Computed values

tetragonal HfMoGa (No. 107) | r2SCAN | volume: 17 Å³/atom
monoclinic Ga2AlPTe3 (No. 8) | PBEsol | volume: 27 Å³/atom
NaO (P-6m2) | MACE-MPA-0 (machine-learned potential) | volume: 14 Å³/atom; vs experiment: NaO (P-62m): volume 12.48 Å³/atom (diffraction)
orthorhombic BiNbO4 (No. 36) | SevenNet-l3i5 (machine-learned potential) | volume: 15 Å³/atom; vs experiment: BiNbO4 (P-1): volume 13.55 Å³/atom (diffraction)
rhombohedral CsInBr2 (No. 166) | LDA | volume: 38 Å³/atom
triclinic Ba4Ca4Ga3Sn (No. 1) | PBEsol | volume: 35 Å³/atom
triclinic PdSe2Br6 (No. 2), under 4 GPa pressure | vdW-DF3-opt1 | volume: 25 Å³/atom
tetragonal CaPtN (No. 131), (110) in-plane biaxial strain of +4.5% | optB88-vdW | volume: 18 Å³/atom
orthorhombic HfNbSi (No. 46) | OFR2 | volume: 17 Å³/atom
CdSe (Fm-3m), at 1 GPa | vdW-DF3-opt1 | volume: 22 Å³/atom; vs experiment: CdSe (P63mc) at ambient pressure: volume 28.05 Å³/atom (diffraction)
VTe2 (P-6m2) | r2SCAN+rVV10 | volume: 27 Å³/atom; vs experiment: VTe2 (C2/m): volume 24.47 Å³/atom (diffraction)
hexagonal Ru2Ir (No. 194) | vdW-DF-cx | volume: 14 Å³/atom
AlIn3AsSb3 (Pmm2) | PET-OMAD-S (machine-learned potential) | volume: 31 Å³/atom
orthorhombic S (No. 63) | rev-vdW-DF2 | volume: 24 Å³/atom; vs experiment: S (Fddd): volume 25.76 Å³/atom (298 K, diffraction)
Rb3RhH6 (Fm-3m), -2.4% uniaxial strain along [110] | WC | volume: 16 Å³/atom
tetragonal CaNiPN (No. 129) | revTPSS | volume: 13 Å³/atom